{"compound": "InSc2YN", "space_group": "P4/mmm, tetragonal", "system": "+0.75% uniaxial strain parallel to [110]", "method": "HSE", "average volume per atom [Å³ per atom]": 19.3}
{"compound": "Ti2Pt2GeSi", "space_group": "P-4m2", "system": "+2.4% biaxial strain in the (001) plane", "method": "r²SCAN", "calculated smallest valence-to-conduction band gap at the same k-point [eV]": 1.033}
{"compound": "ordered Cs0.25K0.75Cl", "space_group": "Cmmm, orthorhombic", "system": "+4.5% equibiaxial strain in (010), other strain components zero", "method": "HSE", "lowest Γ-point phonon frequency excluding acoustic modes (imaginary reported as negative) [cm⁻¹]": 43.77}
{"compound": "AlB2-type NbB2", "space_group": "P6/mmm, hexagonal", "system": "-1.6% equibiaxial strain in (10-10)", "method": "r²SCAN", "DOS within ~0.2 eV of E_F [states/eV per atom]": 0.313, "average Fermi velocity [10⁵ m/s]": 8.799, "E(ε) − E(0) [meV atom⁻¹]": 9.728, "average in-plane stress (σ_xx + σ_yy)/2 (tensile > 0) [GPa]": -10.92}
{"compound": "Al2In2N3As", "space_group": "Pm, monoclinic", "method": "PET-MAD-S 1.6 (machine-learned potential)", "ΔE_f [eV/atom]": -0.36}
{"compound": "InS", "space_group": "Cmcm", "method": "GGA-PBEsol", "average volume per atom [Å³ per atom]": 21.9, "experiment": "InS (Pnnm): volume = 23.29 Å³/atom (diffraction)"}
{"compound": "Li4Rb2PSb", "space_group": "Pmm2, orthorhombic", "method": "r²SCAN", "reciprocal of the direction-averaged inverse hole effective mass [m_0]": 0.418}
{"compound": "SnCuZr2", "space_group": "P4/mmm, tetragonal", "system": "keeping the Ti2CuSn lattice", "method": "DFT-LDA", "calculated band gap [eV]": 0.00}
{"compound": "Hg2Cd2SSe3", "space_group": "Pm, monoclinic", "method": "HSE", "calculated band gap [eV]": 0.76}
{"compound": "RbScGeCl6", "space_group": "P312", "method": "GGA-PBEsol", "remark": "doubtful: two programs disagree under PBEsol", "reciprocal of the direction-averaged inverse hole effective mass [m_0]": 9.037}
{"compound": "HfRbCsCl6", "space_group": "F-43m, cubic", "method": "MACE-MPA-0 (machine-learned potential)", "aggregate shear-wave velocity V_S [km s⁻¹]": 1.236, "Debye temperature derived from elastic moduli [K]": 127.2}
{"compound": "GaNi2Zn", "space_group": "Fm-3m, cubic", "method": "HSE", "DOS within ~0.2 eV of E_F [states/eV per atom]": 0.374, "average Fermi velocity [10⁵ m/s]": 8.488}
{"compound": "Al4SnO8", "space_group": "C2/m", "method": "r²SCAN", "mean separation ⟨d⟩ between aluminum and its 4 closest neighbors [Å]": 1.832}
{"compound": "Ti4Si2CN", "space_group": "P-3m1, trigonal", "method": "RPA@r2SCAN", "remark": "doubtful: it includes the strain energy of another functional's geometry", "ΔE_f [eV/atom]": -0.99}
{"compound": "SrNiO3", "space_group": "P63mc", "method": "GGA-PBEsol", "remark": "without LO-TO splitting", "top zone-centre optical mode [cm⁻¹]": 668}
{"compound": "Ti2SiC", "space_group": "R3m, rhombohedral", "method": "HSE12s", "DOS within ~0.2 eV of E_F [states/eV per atom]": 0.338, "average Fermi velocity [10⁵ m/s]": 5.955}
{"compound": "LiClF2", "space_group": "P6_3/mmc, hexagonal", "method": "HSE", "average volume per atom [Å³ per atom]": 13.5}
{"compound": "ZnHg3S2Te2", "space_group": "Pmm2, orthorhombic", "system": "keeping the Cd3ZnS2Te2 lattice", "method": "HSE", "calculated band gap [eV]": 0.27}
{"compound": "Co2Rh2SrBaAs4", "space_group": "C222, orthorhombic", "method": "r2SCAN+rVV10", "calculated band gap [eV]": 0.00}
{"compound": "Ga2Al4PNAs4", "space_group": "Cm", "system": "+3% shear strain between [001] and [010]", "method": "GGA-PBEsol", "calculated smallest valence-to-conduction band gap at the same k-point [eV]": 0.252}
{"compound": "TiZnO3", "space_group": "Cmc2_1, orthorhombic", "system": "-1.5% uniaxial strain parallel to [010]", "method": "r²SCAN", "low-frequency dielectric constant": 91.5, "experiment": "unstrained TiZnO3 (ilmenite, R-3): static permittivity = 21 (ceramic, microwave, about 10 GHz)"}
{"compound": "Al4PAs2Sb", "space_group": "R3m, rhombohedral", "method": "HSE12s", "calculated band gap [eV]": 1.00}
{"compound": "BaPbW2O8", "space_group": "I-4m2", "method": "N12", "average volume per atom [Å³ per atom]": 18.2}
{"compound": "Li2RbAs", "space_group": "R-3m, rhombohedral", "method": "vdW-DF2", "calculated band gap [eV]": 0.18}